RhIrSi2 in No. 11 | DFT (r2SCAN) | formation energy from the elements: -0.79 eV per atom
rock salt ZrC in No. 225 | r2SCAN+rVV10 | formation energy from the elements: -1.03 eV per atom [measured: formation enthalpy = -181.7 kJ/mol (B1, 298 K)]
TiVMoN3 in No. 146 | DFT (PBEsol) | formation energy from the elements: -1.30 eV per atom
CuBTe in No. 202 | r2SCAN+rVV10 | formation energy from the elements: 0.20 eV per atom
ZrGaAl2 in No. 123 | DFT (PBEsol) | formation energy from the elements: -0.49 eV per atom
orthorhombic PtGe | r2SCAN+rVV10 | formation energy from the elements: -0.47 eV per atom [measured: formation enthalpy = -91 kJ/mol (by direct synthesis calorimetry)]
CoZr4(AsO4)6 in No. 2 | r2SCAN+U | formation energy from the elements: -2.26 eV per atom
RaLa24As23 in P4/nnc | r2SCAN+rVV10 | formation energy from the elements: -1.47 eV per atom
Cu2ZnSiSe4 in No. 111 | DFT (r2SCAN) | formation energy from the elements: -0.47 eV per atom
PdAlO2 in No. 166 | DFT (r2SCAN) | formation energy from the elements: -2.23 eV per atom
Ag7Hg(AsO4)(SO4)Te2 in No. 4 | DFT (r2SCAN) | formation energy from the elements: -0.70 eV per atom
BiVO4 in No. 81 | DFT (r2SCAN) | formation energy from the elements: -2.09 eV per atom